DFT results

SnGeO4 (Cmmm), shear strain of +2.25% between the [010] and [001] directions | DFT-PBE | average nearest-neighbor distance: 1.945 angstrom | minimum first-shell coordination distance d_min of O: 1.909 angstrom | distance from oxygen to the furthest atom in its first coordination sphere: 2.108 angstrom
Ga4TeSe2S (R3m), -2.4% equibiaxial strain in (0001) | PBE+D3(BJ) | calculated VBM–CBM gap: 0.35 eV
beta-tridymite silicon(IV) oxide (P6_3/mmc), -3% equibiaxial strain in (11-20) | PBE+D4 | electron effective mass: 0.59 m0; vs measured: SiO2 (amorphous): electron mass = 0.5 m_e (film, tunnelling effective mass, thermally grown thin oxide, Fowler-Nordheim tunnelling)
epsilon-iron monosilicide (P2_13) | HSEsol (remark: doubtful: the step to a band edge, which was taken from another method's bands, may not hold here) | calculated direct band gap: 1.381 eV; vs measured: smallest direct gap = 0.08 eV (single crystal, 4.2 K, infrared reflectivity and THz spectroscopy)
Hg (P6/mmm) | PET-OMAD-S (machine-learned potential) (remark: doubtful: it relaxed to a cell whose proportions differ from the given one's by over 8%) | V/N: 23.9 Å^3/atom; vs measured: Hg (P21/c): volume = 45.13 Å³/atom (diffraction)
NiMo (P4/mmm) | DFT-PBE | B0: 236 GPa
Sn2S3Se (P3m1) | DFT (LDA) | electron effective mass: 0.33 m0
ZrS (P4/nmm), -1.5% biaxial strain in the (001) plane | DFT (LDA) | out-of-plane strain normal to (001): 1.011 %
V3Mn (Cmmm) | PBE+rVV10L | V/N: 12.5 Å^3/atom
RuVSi (F-43m) | MACE-MPA-0 (machine-learned potential) | B0: 184 GPa
Zr2SrBaO6 (Fm-3m) | PET-OMAD-S (machine-learned potential) | V/N: 14.4 Å^3/atom
Ge7Si (P3m1), +1% biaxial strain in the (0001) plane | DFT-PBE | strain energy per atom: 2.278 meV atom⁻¹ | average in-plane stress (σxx + σyy)/2 (tensile > 0): 1.427 GPa